DFT results

Crystal	Symmetry	Case	Theory	Remark	Result	lab value
lithium rhenate(VII)	P3₁21	gap: HSE06, wavelength: 589, thickness: 500	r2SCAN with independent particles and HSE06's gap	-	high-frequency dielectric constant ε∞ in the independent-particle approximation 3.10	-
BC₂P	I4̄2d	-	derived from r2SCAN and from AFQMC on cohesion (with the RPA's size correction)	-	AFQMC cohesive energy density 0.780 eV/Å³	-
ordered Mg₀.₄Cd₀.₂Zn₀.₄S	I4̄m2	-	r2SCANh	-	heat of formation -1.24 eV/atom	-
Sm3Fe4ThO12	P1	transition: Curie	r2SCAN+U linear response, Monte Carlo	-	TC (linear response) 428 K	-
RbSr₂Ta₃O₁₀	P4/mmm	-	HSE06	-	calculated min. direct gap 3.91 eV	-
manganese(II) tetraborate	R3̄	-	r2SCAN+U	-	maximum local magnetic moment 4.32 μ_B; Js 0.00 T; E(lowest non-FM order) − E(FM) -1 meV per magnetic atom	-
Ba₄Fe₃CrO₈	P4/mmm	-	r2SCAN	-	maximum local magnetic moment 3.35 μ_B; Js 0.00 T; unsigned degree of spin polarisation at EF 83 %; E(lowest non-FM order) − E(FM) -80.1 meV per magnetic atom	-
LiLa₂NTe₂	Ibam	-	PBE	-	heat of formation -1.46 eV/atom	-
KAsO2	Pbcm	-	HSE06 under pressure (with r2SCAN's cells and pressures)	-	dE_g/d ln V of the lowest direct gap (HSE06) 0.86 eV	-
PtTeCl	P2₁/c	-	r2SCAN+rVV10	-	heat of formation -0.48 eV/atom	-
Hg₂OBr	C2/c	-	r2SCAN+D4	-	heat of formation -0.38 eV/atom	-
anhydrite-type sodium perchlorate	-	-	PBE	-	heat of formation -0.55 eV/atom	formation enthalpy = -383.3 kJ/mol (298.15 K, evaluated thermochemical table)
elpasolite Rb₂NaCrF₆	-	-	r2SCAN+U	-	total magnetic moment per atom 0.30 μB/atom	-
K5TlP2S	Imm2	-	r2SCAN+rVV10	-	calculated density 2.48 g/cm³; formation energy ΔEcp relative to the most competing phases 97 meV atom⁻¹; E_coh 2.53 eV/atom	-
NbMn3B4	Pm	-	r2SCAN	-	calculated density 6.62 g/cm³; E_coh 5.58 eV/atom; total DOS at the Fermi energy 0.358 per eV per atom	-
K₄Ca₂Co₉Ni₄Sb	I4/mcm	-	r2SCAN	-	heat of formation 0.03 eV/atom	-
Li5Cu3Re8O32	P3	-	r2SCAN	-	heat of formation -1.75 eV/atom	-
Pb2MgF6	Fmm2	-	r2SCAN	-	total magnetic moment per atom 0.00 μB/atom	-
KNaPdAs₂	Cmcm	-	r2SCAN	-	total magnetic moment per atom 0.00 μB/atom	-
MnZrCl6	R-3	-	r2SCAN+U	-	volume per atom 30.1 Å³ per atom	-
Bi₂FeGaO₆	C2/m	-	r2SCAN+U	-	total magnetic moment per atom 0.00 μB/atom	-
SrCeN2	R3m	-	r2SCAN	the magnetic order is undecided	total magnetic moment per atom 0.02 μB/atom	-
cubic caesium lead bromide	-	-	PBE	-	heat of formation -1.31 eV/atom	-
dibarium titanate	Fddd	-	r2SCAN	-	calculated density 4.84 g/cm³; formation energy ΔEcp relative to the most competing phases 29 meV atom⁻¹; E_coh 6.13 eV/atom	Ba2TiO4 (P21/c): density = 5.3 g/cm³ (pycnometric)
Ta2RhIrSn2	I-42d	-	r2SCAN with spin-orbit coupling	-	valence-band-edge spin splitting calculated with r²SCAN 60 meV; αR (VBM, r2SCAN) 0.25 eV Å; r2SCAN share of the spin texture along one axis near the VBM 100 %; overall uniaxial spin fraction at the valence band maximum in r²SCAN 50 %; conduction-band-edge spin splitting calculated with r²SCAN 0.000 meV	-
Cs2ScBr5	Cmcm	-	r2SCAN+rVV10	-	calculated density 3.80 g/cm³; formation energy ΔEcp relative to the most competing phases 23 meV atom⁻¹; E_coh 3.70 eV/atom	-
β-CeZnPO	-	-	r2SCAN	-	bulk modulus B0 97 GPa	-
Co₅Pt₁₃Sn₂	Cmmm	-	PBE	-	heat of formation -0.13 eV/atom	-
Mn₆PtAu₂	Fmmm	-	r2SCAN	-	total magnetic moment per atom 0.00 μB/atom	-
MgMn₂Bi₂	P4₂/nnm	-	r2SCAN+rVV10	-	heat of formation 0.09 eV/atom	-
NdC₄SeI	P3̄m1	-	r2SCAN+rVV10	-	calculated density 4.37 g/cm³; formation energy ΔEcp relative to the most competing phases 38 meV atom⁻¹; total DOS at the Fermi energy 0.00 per eV per atom	-
Ca₃Os₂Ga₂Si₄	Immm	-	r2SCAN	-	bulk modulus B0 92 GPa	-